Calculated properties

ZrMoSe2Te2 (#187) / rVV10 / lowest zone-center optical phonon frequency (negative if imaginary): 18.80 cm⁻¹
ScRhAu2 (#123), uniaxially strained by -3% along [110] / mBEEF (remark: doubtful) / E_strain: 9.381 meV/atom
WFe2Ni (#123), pressure: 7.5 GPa / PET-OMat-S (machine-learned potential) / cell volume per atom: 11.4 Å^3/atom
Ta5Co (#12) / DFT-LDA / N(E) within ~0.2 eV of EF: 0.764 states/eV per atom
GaNH2 (#156) / HSE06+D3(BJ) / computed band-gap energy: 4.93 eV
InAl4Sb5 (#82) / GW (G0W0@PBEsol) / computed band-gap energy: 1.55 eV
Sn3Si5 (#160) / MS1 / ΔEf: 0.21 eV per atom
double perovskite Ba2YSbO6 / r²SCAN / ΔEf: -2.96 eV per atom
CaMg (#221), in the unit cell of CaZn / r²SCAN / N(E) within ~0.2 eV of EF: 0.760 states/eV per atom / average vF: 5.808 10⁵ m/s / direction-averaged Drude plasma frequency: 5.913 eV / direction-averaged resistivity scaling figure of merit (ρ0λ): 9.738 10⁻¹⁶ Ω m²
Li3VS3Se (#160) / r²SCAN / cell volume per atom: 26.8 Å^3/atom
MoGe2 (Fddd) / HSE (remark: doubtful) / computed smallest valence-to-conduction band gap at the same k-point: 0.875 eV
Ag2ZnPbTe4 (#121), pressure: 2 GPa / GGA-PBEsol / cell volume per atom: 30.7 Å^3/atom
TiNiCuAl (#186) / HSE / N(E) within ~0.2 eV of EF: 0.439 states/eV per atom
Cs2P2S5O (#44) / GGA-PBEsol / one-third of the trace of the high-frequency dielectric tensor: 3.428 / long-wavelength refractive index n∞ averaged over polarisation directions: 1.851
scheelite-type calcium molybdate / r²SCAN / cell volume per atom: 13.0 Å^3/atom [observed: volume 12.98 Å³/atom (diffraction)]
BaSrTe2 (#166) / MACE-MPA-0 (machine-learned potential) / lowest zone-center optical phonon frequency (negative if imaginary): 76.59 cm⁻¹
SnSTe (C2/m), -1.6% biaxial strain in the (100) plane / r²SCAN+rVV10 / lattice parameter a: 13.54 Å / unit cell dimension b: 3.806 Å / c-axis length: 6.608 Å / ρ_calc: 5.448 g/cc / mean nearest-neighbor separation: 2.696 Å / shortest Sn nearest-neighbour distance: 2.601 Å
LaCoH6 (#166), (0001) plane strained biaxially by -1.5%, remaining dimensions unchanged / r²SCAN / E_strain: 2.479 meV/atom / mean in-plane stress (negative in compression): -3.244 GPa
ZrWSi (#46) / PET-MAD-S 1.6 (machine-learned potential) / cell volume per atom: 16.5 Å^3/atom
Tl2ZnF4 (#139) / r²SCAN / ΔEf: -2.22 eV per atom
Y2ScInN4 (#123), +3% (001) biaxial strain / GGA-PBEsol (remark: without LO-TO splitting) / highest Γ-point phonon frequency: 510 cm⁻¹
TiCuAl4 (#65) / MS1 / computed band-gap energy: 0.00 eV
In3AlP2Sb2 (#35) / AK13 / CBM effective mass: 0.12 m0
Y4Sn2N (#139) / r²SCAN+SOC / computed band-gap energy: 0.00 eV
RbCa2TaO5 (#71) / r²SCAN+D3(BJ)-ATM (remark: without LO-TO splitting) / highest Γ-point phonon frequency: 742 cm⁻¹
AIS (#156) / r²SCAN / N(E) within ~0.2 eV of EF: 0.140 states/eV per atom
Hf2FeCu (#225) / AM05 / ΔEf: -0.21 eV per atom
FrBe2BO3F2 (#155) / r²SCAN / static relative permittivity: 5.1
InGa (#63) / GAM (remark: doubtful: it relaxed to a cell whose proportions differ from the given one's by over 8%) / N(E) within ~0.2 eV of EF: 0.455 states/eV per atom / average vF: 11.41 10⁵ m/s
TlSiTe3 (#12) / DFT-LDA / N(E) within ~0.2 eV of EF: 0.431 states/eV per atom
Li2CdSiSeS2Te (#1) / DFT-LDA (remark: doubtful: it includes the strain energy of another functional's geometry) / mixing enthalpy with respect to Cm Li2CdSiSe3Te and Cm Li2CdSiS3Te: -3.361 meV/atom
B19 TiPt, -2% (001) biaxial strain / r²SCAN / N(E) within ~0.2 eV of EF: 0.824 states/eV per atom / average vF: 3.942 10⁵ m/s / E_strain: 16.65 meV/atom / mean in-plane stress (negative in compression): -8.931 GPa